First-principles data

MACE-MPA-0 (machine-learned potential) run on Pb3ZrHf2O9 (space group P-3m1) finished: V/N = 14.6 A^3/atom
PBEsol run on Pt7Ge2Si2 (space group P3m1) finished: V/N = 16.0 A^3/atom
PBE run on rutile MgF₂ (space group No. 136), uniaxially strained by -0.8% along [110] finished: calculated VBM–CBM gap = 6.88 eV; vs experiment: unstrained MgF2 (P42/mnm): band gap = 12.4 eV (reflectance)
PBEsol run on trigonal V₂N₃ (space group No. 164) finished: calculated VBM–CBM gap = 0.00 eV